[PET-OMat-S (machine-learned potential)] YScAl2N4 (P4/mmm, tetragonal): volume per atom = 11.2 A^3/atom
[HSE06] ScTiNO2 (I212121, orthorhombic): theoretical minimum direct energy gap = 2.947 eV
[r2SCAN] TaMo7 (Cmmm, orthorhombic): volume per atom = 15.9 A^3/atom
[r²SCANh] AgPbTeF (P4/nmm, tetragonal): theoretical minimum direct energy gap = 2.138 eV
[MACE-MPA-0 (machine-learned potential)] Sr2Ca2Mg2Sb3As (Cm, monoclinic): E_form = -0.95 eV atom⁻¹
[AM05] La2Zn2AsSbO2 (P4mm, tetragonal), (001) biaxial strain, ε = +1.6%: E(ε) − E(0) = 4.285 meV/atom, mean in-plane normal stress in the tension-positive convention = 2.219 GPa
[HSE06] Cs4Sn4Br5Cl7 (Pm, monoclinic): E_form = -1.43 eV atom⁻¹
[MS1] Tl2H2I3Br (Fmm2, orthorhombic): volume per atom = 34.6 A^3/atom
[mBEEF] Ca3InPd4 (Im-3m, cubic): E_form = -0.68 eV atom⁻¹
[MS1] KAgPCl6 (C2, monoclinic): density of states N(E) averaged over approximately E_F ± 0.2 eV = 0.337 states/eV per atom
[GFN1-xTB (tight binding)] ramsdellite-type titanium dioxide, pressure: 5 GPa (remark: without LO-TO splitting): top zone-centre optical mode = 771 cm^-1; vs measured: TiO2 (rutile, P42/mnm) at ambient pressure: highest zone-centre phonon 826 cm⁻¹ (Raman)
[PET-OMAD-S (machine-learned potential)] Li4ZnN2 (R-3m, rhombohedral): E_form = -0.46 eV atom⁻¹
[rVV10+SOC] SnPb3Te4 (Pm-3m, cubic): volume per atom = 35.3 A^3/atom
[PBEsol] Ag2In2Se3S (Pm, monoclinic), uniaxial strain ε = +2% along [010]: volume per atom = 26.7 A^3/atom
[r2SCAN] TaRuCu (I4mm, tetragonal): E_form = -0.20 eV atom⁻¹
[PBEsol] Ga4Pb (I4/m): volume per atom = 20.4 A^3/atom
[PET-OMAD-S (machine-learned potential)] B2 ScPd (remark: without LO-TO splitting): top zone-centre optical mode = 168 cm^-1
[PBEsol+D3(BJ)] GaAlSeS (P3m1), -2% biaxial strain in the (0001) plane: E(ε) − E(0) = 7.361 meV/atom, mean in-plane normal stress in the tension-positive convention = -2.699 GPa
[LDA] Ti2TaAl3 (Pmmm, orthorhombic): E_form = -0.37 eV atom⁻¹
[LDA] MgAg2SnS4 (P-42m, tetragonal): volume per atom = 22.9 A^3/atom
[r2SCAN] B4SbAs3 (P-43m, cubic): theoretical E_g = 1.17 eV
[r2SCAN] SbGa3P3As (R3m, rhombohedral): density of states N(E) averaged over approximately E_F ± 0.2 eV = 0.317 states/eV per atom
[HISS] AgCuF6 (R-3, rhombohedral), (11-20) biaxial strain, ε = +2.4%: theoretical E_g = 3.39 eV
[r2SCAN] LaRu2B2 (I4/mmm, tetragonal): density of states N(E) averaged over approximately E_F ± 0.2 eV = 0.450 states/eV per atom, direction-averaged Drude plasma frequency = 3.619 eV, Drude ħω_p (ab-plane component) = 4.131 eV, c-axis Drude plasma frequency = 2.268 eV, directionally averaged resistivity–mean free path product = 17.22 10⁻¹⁶ Ω m², basal-plane ρλ = 13.26 10⁻¹⁶ Ω m²